Calculated properties

Ag2Al2Te3S (C2)
functional: HSE06
theoretical smallest direct gap: 2.16 eV

Al4Sb3As (I-42m)
functional: HSE06
theoretical smallest direct gap: 1.67 eV
theoretical fundamental gap including spin–orbit effects: 1.47 eV

NaBaIrH6 (F-43m)
functional: HSE06
theoretical smallest direct gap: 4.59 eV

MgHg2CdS4 (I-42m)
functional: HSE06
theoretical smallest direct gap: 1.73 eV

SmHfF7 (P21)
functional: HSE06
remark: 4f levels left out
theoretical smallest direct gap: 9.31 eV

pyrochlore yttrium hafnate (Fd-3m)
functional: HSE06
theoretical smallest direct gap: 4.80 eV

bismuthyl nitrate (Aem2)
functional: r²SCAN+D4
theoretical smallest direct gap: 3.43 eV

Ba2La2Co4O11 (Pmmm)
functional: HSE06
theoretical smallest direct gap: 2.35 eV
density: 6.66 g cm⁻³
energy relative to competing phases: 12 meV atom⁻¹

MgTiN2 (Cm)
functional: r²SCAN
theoretical smallest direct gap: 1.76 eV

zinc pyroarsenate (C2/m)
functional: HSE06
theoretical smallest direct gap: 4.61 eV
theoretical fundamental gap including spin–orbit effects: 4.16 eV

Ba2MgF6 (I4/mmm)
functional: HSE06
theoretical smallest direct gap: 9.03 eV
theoretical fundamental gap including spin–orbit effects: 8.95 eV

In2SbAs (I-42d)
functional: HSE06+D3
theoretical smallest direct gap: 0.54 eV
theoretical fundamental gap including spin–orbit effects: 0.35 eV
density: 5.86 g cm⁻³
energy relative to competing phases: 11 meV atom⁻¹
measured: InAs0.50Sb0.50 (alloy, zinc blende, F-43m): band gap = 0.11 eV (film, 5 K, magneto-infrared transmission)

tin niobate (C2/c)
functional: HSEsol
theoretical smallest direct gap: 2.60 eV
theoretical fundamental gap including spin–orbit effects: 2.48 eV
density: 5.86 g cm⁻³
energy relative to competing phases: -21 meV atom⁻¹
measured: optical gap = 2.3 eV (powder, diffuse reflectance)

K2Nb3F9 (P-1)
functional: HSE06
theoretical smallest direct gap: 2.25 eV

CaNbO4 (P-1)
functional: HSE06
theoretical smallest direct gap: 4.79 eV
density: 3.86 g cm⁻³
energy relative to competing phases: 54 meV atom⁻¹

Gd(OH)S (P21/m)
functional: HSE06
theoretical smallest direct gap: 4.13 eV
theoretical fundamental gap including spin–orbit effects: 3.68 eV